r2SCAN meta-GGA gives the (010) surface plane of N2Zr3 [Immm, no. 71] (9.0 Å thick layer) a density of states within about 0.2 eV of the Fermi level of 0.361 states/eV per atom.
MS0 predicts that Ba3Hf3As2P4 [P-1] has a density of states within about 0.4 eV of the Fermi level of 0.149 states/eV per atom.
r2SCAN+D3(BJ) predicts that a sheet of P2S3 [Pmn21] (2 layers) has an ionization potential of 6.3 eV.
HSE06+D3(BJ) gives Pt5Se6Te4 [P-3m1] a density of states within about 0.4 eV of the Fermi level of 0.255 states/eV per atom.
MS0 gives a neutral Ti antisite on the Cu site in CuTi6Zn [P4/mmm, no. 123] (supercell size: 32 atoms, reference: pure elements) (remark: doubtful: it includes the strain energy of another functional's geometry) a formation energy of 0.6 eV.
DFT (PBEsol) gives Cs2F6Tc [P-3m1, no. 164] (remark: doubtful: the average over energy may be far from the value at the Fermi level itself, and can even change the other way) a density of states within about 0.2 eV of the Fermi level of 1.817 states/eV per atom.
r2SCAN meta-GGA gives a neutral vacant In site (site 1 of 3) in Ba2In4SnZn3 [P-4m2, no. 115] (30-atom supercell) a density of states within about 0.4 eV of the Fermi level of 0.368 states/eV per atom.
r2SCAN meta-GGA gives TaZn3 [P6_3/mmc, no. 194] a density of states within about 0.4 eV of the Fermi level of 0.312 states/eV per atom.
DFT (PBEsol) gives a slab cut parallel to the (10-10) plane of CoO6Pt2 (ca. 13 Å thick, in the ordered crystal's own setting, outermost O sites occupied by S) a largest spin moment on one atom of 2.572 μB.
HSE06 hybrid DFT predicts that a neutral B interstitial in Sc6ZnIn [P4/mmm] (32-atom cell) (remark: doubtful: the cell, or its vacuum, may be too small for this result) has a density of states within about 0.4 eV of the Fermi level of 0.763 states/eV per atom.
r2SCAN+D3(BJ)-ATM predicts that a neutral Sn antisite on the Nb site (site 1 of 2) in C2Nb4SnZn [P-6m2, no. 187] (supercell size: 32 atoms, reference: pure elements) has a formation energy of 4.6 eV.
DFT-LDA gives a two-dimensional structure of GeSe (germanium(II) selenide) [R-3m, no. 166] (layer count 2) an ionization potential of 4.6 eV. Experiment gives GeSe (orthorhombic (GeS-type, Pnma)) an ionisation energy of 5.47 eV (photoemission).
HSE06 hybrid DFT gives the (101) surface plane of Co2Fe6N [I4/mmm, no. 139] (4.1 Å thick layer) a calculated band gap of 0.0 eV.
HISS gives a neutral vacant Zr site in MgOSc2Zr [P4/mmm, no. 123] (40-atom supercell) a density of states within about 0.4 eV of the Fermi level of 0.517 states/eV per atom.
r2SCAN meta-GGA predicts that the (11-20) surface of Sc2SbSe [P-6m2] (7.9 Å film) has a mean distance to the nearest neighbour of 2.727 Å, a distance between the film's outermost nuclei of 6.694 Å and a shortest distance between two atoms of 2.661 Å.
r2SCAN meta-GGA gives GaInPd12W2 [I4/mmm, no. 139] a calculated band gap of 0.0 eV.
DFT (PBEsol) predicts that Sn-site Bi (8-fold site) in Hf5Sn4 [P6_3/mcm, no. 193] (site fraction 1/16) has a substitution energy of 0.7 eV.
OFR2 predicts that Bi substituting for Pd (site 3 of 3) in vysotskite (PdS) [P42/m] (1 in 16) (remark: doubtful: it includes the strain energy of another functional's geometry) has a substitution energy of 0.8 eV.
r2SCAN meta-GGA predicts that a neutral Ni antisite on the Cr site in CrNi3Te4 [P-43m, no. 215] (supercell size: 32 atoms, reference: pure elements) (remark: doubtful) has a formation energy of 0.1 eV.
r2SCAN meta-GGA gives the (001) surface plane of In2LaRh [Cmcm, no. 63] (4.0 Å thick layer) a mean distance to the nearest neighbour of 2.680 Å, a distance between the film's outermost nuclei of 3.028 Å and a shortest distance between two atoms of 2.572 Å.
rev-vdW-DF2 predicts that a two-dimensional structure of Br6CdMn2 [C2/m, no. 12] (1-layer) has a formation energy of -0.9 eV per atom.
r2SCAN meta-GGA gives a neutral vacant Sr site (site 1 of 2) in BrIN2Sr4 [R-3m, no. 166] (32-atom supercell) a net spin moment of the cell of 2 μB and a largest spin moment on one atom of 0.614 μB.
MS-B86bl gives the (11-20) surface plane of Ge2Mg4PdPt [P-6m2, no. 187] (4.4 Å thick layer) a work function of 3.7 eV.
r2SCAN meta-GGA predicts that Cl substituting for Br (next to 6 K) in CsK2Br3 [P-3m1] (1 in 12) has a calculated widest gap near the Fermi level of 4.925 eV and a calculated gap between filled and empty levels of 4.925 eV.
DFT (PBEsol) predicts that Pt2Ru [I4/mmm, no. 139] has a calculated band gap of 0.0 eV.
r2SCAN meta-GGA predicts that a neutral W antisite on the Hf site in Ga2Hf2W [P4/mbm, no. 127] (supercell size: 30 atoms, reference: pure elements) has a formation energy of 1.3 eV.
r2SCAN+SOC gives Ta-site Nb (site 3 of 5) in C8Ta5Ti3 [R3m, no. 160] (6.67% Nb doping) a density of states within about 0.4 eV of the Fermi level of 0.278 states/eV per atom.
r2SCAN meta-GGA predicts that N-site O (next to 2 In, 3 Sc and 1 Y) in InN6Sc2Y3 [Cm, no. 8] (site fraction 1/12) has a lattice constant a of 17.35 Å, a lattice constant b of 3.354 Å, a lattice constant c of 5.789 Å, a mean distance from the doped site to its 6 nearest neighbours of 2.395 Å and a change in volume per atom of -0.351 %.
DFT (PBEsol) gives the (001) surface plane of FeNb2O6 (ferrous niobate) [C2/m, no. 12] (11.9 Å thick layer) a work function of 3.4 eV.
DFT (PBEsol) predicts that Al4CoMn8Ni3 [P-43m, no. 215] (remark: doubtful) has a volume of 11 Å³ per atom.
HSE06 hybrid DFT predicts that the (010) surface plane of FH2ORb [Pnma, no. 62] (4.1 Å thick layer) (remark: doubtful: the cells may differ in a second way, such as a distortion that only some of them made, so their differences needn't come from the stated change) has an ionization potential of 7.4 eV.
HSE06 hybrid DFT predicts that the (010) surface plane of Ga2NTa4 [Pbam, no. 55] (14.7 Å thick layer) (remark: doubtful: it includes the strain energy of another functional's geometry) has a surface energy of 2.9 J/m².